Calculated properties

* SmK₃As₂S₈ (C2/c), on the r2SCAN+rVV10 structure: r2SCAN0 (remark: 4f levels left out) theoretical least direct gap 3.81 eV [experimental value: band gap = 2.2 eV (UV/vis/NIR spectroscopy)]
* Rb4Ge(P2S6)2 (C2/c), on the r2SCAN+rVV10 structure: DD-r2SCANH with spin-orbit coupling theoretical least direct gap 4.13 eV
* orthorhombic La$_3$CuO$_2$S$_3$ (Pnma, #62), structure relaxed at the r²SCAN level: DD-r2SCANH with spin-orbit coupling theoretical least direct gap 2.09 eV
* monoclinic Bi$_3$O$_4$Cl (C2/c, #15), structure relaxed at the r²SCAN level: QSGW with the vertex theoretical least direct gap 4.75 eV
* orthorhombic CdSb (Pbca, #61), lattice parameters and atomic positions from r2SCAN+rVV10: QSGW theoretical least direct gap 0.82 eV
* NaCl-type CaSe, lattice parameters and atomic positions from r2SCAN+rVV10: DD-RSH-CAM with spin-orbit coupling theoretical least direct gap 4.56 eV [experimental value: smallest direct gap = 4.9 eV]
* trigonal Ba$_3$MgTa$_2$O$_9$ (P$\bar{3}$m1, #164): HSE06 hybrid DFT theoretical least direct gap 5.10 eV
* monoclinic TaCl$_3$ (C2/m, #12): r2SCAN0 theoretical least direct gap 2.37 eV